Calculated properties

When TaSe2 in P6_3/mmc is calculated with r2SCAN+D3(BJ)-ATM+SOC, the DOS(EF) is 0.758 states/eV per atom.
When ordered HfTi2Si0.5Ge0.5O8 in I222 is calculated with revTPSS (remark: doubtful), the effective mass of electrons is 0.91 m0.
We ran r2SCAN meta-GGA on Na4SiGeSO5 in Cm (remark: doubtful: it includes the strain energy of another functional's geometry) and found that its heat of formation is -1.97 eV/atom.
When ordered Hf0.75Zr0.25N in Pm-3m is calculated with r2SCAN meta-GGA, the D(E) averaged from about 0.4 eV below to about 0.4 eV above EF is 0.305 states/eV per atom, the VRH shear modulus G is 165.9 GPa, the E_Hill is 416.8 GPa, the ZrN–HfN mixing energy (Fm-3m endmembers as reference) is 3.380 meV per atom, the Poisson's ratio (Hill) is 0.256 and the longitudinal acoustic velocity (polycrystalline average) is 6.442 km s⁻¹.
We ran PET-OMat-S (machine-learned potential) on the La2SbBi (11-20) surface in R-3m (film 6.9 angstroms in thickness) and found that its surface energy is 0.88 J/m².
When a cobalt atom occupying an aluminum lattice site (Co(Al)) in WAlN2 in P3m1 (11.1% Co doping) is calculated with GGA-PBEsol, the D(E) averaged from about 0.4 eV below to about 0.4 eV above EF is 0.475 states/eV per atom.
When the neutral oxygen vacancy (V(O)) (3-fold site) in Ba2H3NO6 in P-62m (24 atoms per supercell, pure elements as reference) is calculated with GGA-PBEsol, the ΔEf is 1.54 eV.
When antifluorite Rb2Se in Fm-3m is calculated with GGA-PBEsol, the lattice constant a is 7.948 Å, the crystallographic density Dx is 3.306 g/cm3, the mean NN distance is 3.442 Å and the smallest interatomic separation is 3.442 Å. In the lab, it shows a = 8.01 Å (quoted from the D'Ans-Lax handbook) and a density of 3.22 g/cm³.
We ran HSEsol on B3As2Sb in P3m1 and found that its calculated band-gap energy is 1.28 eV.
We ran GGA-PBE on a (001) surface slab of PtCu2Al2 (t_film ≈ 13 Å, surface ∥ parent {110}_tet, Co replacing the outermost Cu) and found that its calculated band-gap energy is 0.00 eV.
When the ordered Hg0.5Cd0.5S (10-10) surface in P6_3mc (film 7.2 angstroms in thickness) is calculated with GGA-PBEsol, the mean NN distance is 2.444 Å, the vertical distance between the film's topmost and bottommost nuclei is 6.702 Å and the smallest interatomic separation is 2.402 Å.
We ran WC on the (001) surface of thenardite (Na2SO4) in Fddd (12.3 Å film) (remark: doubtful: it includes the strain energy of another functional's geometry) and found that its surface energy is 0.37 J/m².
When the (11-20) surface of Ga5PAs4 in R3m (6.0 Å film) is calculated with GGA-PBEsol, the valence band maximum below the vacuum level is 5.08 eV.
When MgS2 in R-3m is calculated with DFT-LDA (remark: doubtful: it includes the strain energy of another functional's geometry), the heat of formation is -1.03 eV/atom.
We ran SCAN on ordered Cs0.25Rb0.75H in Pm-3m and found that its effective mass of electrons is 0.48 m0.
When an ultrathin sheet of ZrSSe in C2/m (1-layer slab) is calculated with r2SCAN+D3(BJ), the cleavage energy Ecl is 0.33 J/m².
We ran PW91 on the PtPdGe2 (010) surface in Pmn2_1 (film 11.4 angstroms in thickness) and found that its D(E) averaged from about 0.2 eV below to about 0.2 eV above EF is 0.318 states/eV per atom.
When Co3Al4 in Cm is calculated with PET-OMat-S (machine-learned potential), the wavenumber of the lowest-lying optical phonon at the Brillouin zone centre (negative if imaginary) is 103.5 cm-1.
We ran r2SCAN meta-GGA on Na in Pm-3n and found that its D(E) averaged from about 0.4 eV below to about 0.4 eV above EF is 0.453 states/eV per atom.
When the MnP-type WP (001) surface in Pnma (film 12.5 angstroms in thickness) is calculated with GGA-PBEsol, the D(E) averaged from about 0.2 eV below to about 0.2 eV above EF is 0.504 states/eV per atom.
We ran GGA-PBE on ordered Cd0.5Zn0.5O in P3m1 and found that its second-order elastic constant C44 is 20.85 GPa, its Poisson's ratio (Hill) is 0.383, its longitudinal acoustic velocity (polycrystalline average) is 4.800 km s⁻¹, its polycrystalline shear wave velocity is 2.089 km s⁻¹ and its Debye temperature ΘD from the average sound velocity is 288.1 K.
We ran GGA-PBEsol on Fe2PtCo in Pmmm and found that its D(E) averaged from about 0.2 eV below to about 0.2 eV above EF is 1.016 states/eV per atom, its Fermi velocity averaged over the Fermi surface is 3.024 10⁵ m/s, its near-EF spin polarization is -59.93 % and its maximum site-projected spin moment is 2.685 μB.
We ran r2SCAN meta-GGA on an yttrium atom occupying a sodium lattice site (Y(Na)) in NaTh3 in Pm-3m (1 out of 8) and found that its substitution energy is -1.33 eV.
We ran r2SCAN meta-GGA on the ordered Mg0.5Zn0.5O (11-20) surface in R3m (film 9.8 angstroms in thickness) and found that its valence band maximum below the vacuum level is 5.80 eV.